Benchmark for VCoSi (Pnma)

Volume: calculated: PBEsol 11.67 Å³/atom; PET-MAD-S 1.6 (machine-learned potential) 11.7 Å³/atom; rVV10 12.16 Å³/atom; SevenNet-0 (machine-learned potential) 12.07 Å³/atom; PET-OMat-S (machine-learned potential) 12.07 Å³/atom; r2SCAN 11.77 Å³/atom; MACE-MPA-0 (machine-learned potential) 12.05 Å³/atom; CHGNet 0.3.0 (machine-learned potential) 12.02 Å³/atom; SevenNet-l3i5 (machine-learned potential) 12.07 Å³/atom; PET-OMAD-S (machine-learned potential) 11.66 Å³/atom; PBE 12.04 Å³/atom | expt.: 12.23 Å³/atom (293 K, diffraction)